Computed values

## Na2Bi2O2SSe [P4mm], +1.5% uniaxial strain along [001], other dimensions held
r2SCAN+D4 results
E_strain: 1.256 meV/atom
uniaxial stress (tension positive): 1.407 GPa

## HfTiS4 [P-3m1], +1.2% biaxial strain in the (0001) plane
r2SCAN0 results
calculated min. direct gap: 2.086 eV

## In2O3 [C2/m], on the lattice of Y2O3
DFT (r2SCAN) results
remark: without LO-TO splitting
maximum zone-center phonon frequency (no LO-TO splitting): 573 cm^-1
expt.: unstrained In2O3 (cubic bixbyite, Ia-3): highest zone-centre phonon 628 cm⁻¹ (powder, 300 K, Raman scattering)

## NaLi3ZrSe4 [P-43m]
PET-OMat-S+D3(BJ) (machine-learned potential) results
formation energy per atom: -1.2 eV per atom

## Fr2CdH4 [I4/mmm], on the lattice of Fr2MgH4
DFT (r2SCAN) results
mean nearest-neighbor separation: 2.336 Å
mean bond length between the Cd site and its 6 nearest neighbours: 2.097 Å

## In2Ga3AsBi4 [R3m]
DFT (LDA) results
mean atomic volume: 31 Å3/atom

## SnS2 (tin disulfide) [Fd-3m], -3.6% uniaxial strain along [001]
DFT (r2SCAN) results
E_strain: 5.018 meV/atom
uniaxial stress (tension positive): -1.839 GPa

## TaW5 [Cmmm], -2.4% uniaxial strain along [001]
DFT (PBEsol) results
density of states within about 0.2 eV of the Fermi energy: 0.368 states/eV per atom
E_strain: 10.90 meV/atom
uniaxial stress (tension positive): -9.222 GPa

## CuGeP2 [I-42d]
hybrid DFT (HSE06) results
density of states within about 0.2 eV of the Fermi energy: 0.432 states/eV per atom

## In2GaPBi2 [P3m1]
PET-OMat-S (machine-learned potential) results
c44: 16.17 GPa
ν_VRH: 0.298
longitudinal wave speed cL in a polycrystal: 3.146 km/s
transverse elastic wave velocity in the polycrystal: 1.687 km/s
Debye temperature from elastic constants: 174.3 K

## Zr2Ge [P4/nmm]
optPBE-vdW results
density of states within about 0.4 eV of the Fermi energy: 0.744 states/eV per atom

## GdScCu2O2Te2 [P4mm]
DFT (PBEsol) results
GH: 26.62 GPa
Young's modulus (Voigt–Reuss–Hill average): 72.26 GPa
c11: 167.4 GPa
c12: 49.88 GPa
c13: 54.95 GPa
c33: 114.6 GPa